When Na6Ag7 (R-3m, rhombohedral) is calculated with r²SCAN+rVV10, the calculated band gap is 0.00 eV.

We ran DFT-r2SCAN on L21 Fe2TiAl and found that its volume is 12.1 Å³ per atom.

When chalcopyrite MgSiP2 (gap: G0W0, wavelength: 589, thickness: 500) is calculated with G0W0 from r²SCAN, the calculated band gap by G0W0 to which the spectrum is moved is 2.29 eV. Experimentally, MgSiP2 (I-42d) has a band gap of 2.34 eV (chalcopyrite, UV-vis-NIR transmittance).

When CaMnSi2O6 (C2/c) is calculated with r²SCAN+U, the bulk modulus is 107 GPa. Measurements on it find a bulk modulus of 97.3 GPa (single crystal, high-pressure single-crystal X-ray diffraction).